barium iron tantalum oxide (Ba₃FeTa₂O₉) (space group P3̄m1, #164) by HSE06 → theoretical least direct gap 2.51 eV, theoretical band gap with spin-orbit coupling 2.23 eV
Sc₂GeS₄ (space group Pnma, #62) by HSE06 → theoretical least direct gap 1.99 eV, theoretical band gap with spin-orbit coupling 1.87 eV, density 3.29 g/cm³, energy above competing phases 82 meV/atom
AgGaSeS (space group Cc, #9) by HSE06 → theoretical least direct gap 1.80 eV [measured: AgGaSeS (alloy, I-42d): band gap = 2.33 eV (nanostructure, UV-vis absorption edge extrapolation)]
wurtz-stannite AgCd₂GaS₄ by HSE06 → theoretical least direct gap 2.22 eV, theoretical band gap with spin-orbit coupling 2.22 eV [measured: optical gap = 2.15 eV (orthorhombic, 300 K)]
Ba₂CaTeO₆ (space group Fm3̄m, #225) by HSE06 → theoretical least direct gap 5.22 eV
SrMnSbF (space group P4/nmm, #129) by HSE06 → theoretical least direct gap 1.55 eV
NaGeSbTe₃ (space group P3m1, #156) by HSE06 → theoretical least direct gap 1.38 eV
Mn7Si3O14 (space group P21) by HSE06 → theoretical least direct gap 2.20 eV
La₄O₄Se₃ (space group Amm2, #38) by HSE06 → theoretical least direct gap 2.24 eV [measured: band gap = 1.89 eV (diffuse reflectance)]
magnesium manganese telluride (MgMnTe₂) (space group P4̄m2, #115) by HSE06 → theoretical least direct gap 3.23 eV, theoretical band gap with spin-orbit coupling 3.05 eV
LiNbO3-type ZnTiO₃ by HSE06 → theoretical least direct gap 4.70 eV, density 5.23 g/cm³, energy above competing phases 53 meV/atom [measured: ZnTiO3 (R-3): band gap = 3.06 eV, density = 5.12 g/cm³ (298 K)]
AgMoO₂(AsO₄) (space group P2₁2₁2₁, #19) by HSE06 → theoretical least direct gap 3.39 eV